Calculated properties

- Cd3S2Se4Zn3 (space group P3m1), ε_[1-100] = +1.6%, uniaxial: M06-SX calculated smallest direct gap 1.840 eV
- BrCl4ISTl2 (space group I4mm), using the Cs2SCl4IBr cell parameters: HSE06 calculated smallest direct gap 2.622 eV
- LaAuS2 (space group C2/m): WC calculated smallest direct gap 1.428 eV
- CsRbGeCl4 (space group I4mm), +1% uniaxial strain along [110]: HSE06 calculated smallest direct gap 2.321 eV, energy relative to the unstrained cell 0.231 meV/atom, uniaxial stress, positive in tension 0.217 GPa
- vanadium osmium antimonide VOsSb (space group F-43m): PBE0 calculated smallest direct gap 2.573 eV
- ordered WSe1.25Te0.75 (space group P3m1): HSE06 calculated smallest direct gap 0.860 eV
- Al4NP2Sb (space group P-4m2): PBEsol (remark: doubtful: the gap is so narrow that the bands may be crossed or inverted) calculated smallest direct gap 0.100 eV
- In4SiGe3O14 (space group R-3m): r2SCAN calculated smallest direct gap 2.126 eV
- potassium strontium rhodium hydride KSrRhH6 (space group F-43m): HLE16 calculated smallest direct gap 3.781 eV
- Cu2Ga2O3S (space group Cm): LC-ωPBE calculated smallest direct gap 6.763 eV
- AgAlSe2 (space group P-4m2): mBJ+SOC calculated smallest direct gap 1.796 eV; vs observed: AgAlSe2 (I-42d): band gap = 2.55 eV
- orthorhombic Bi2O5Si (space group Cmc2_1), shear strain of +3.6% between the [001] and [010] directions: WC calculated smallest direct gap 2.753 eV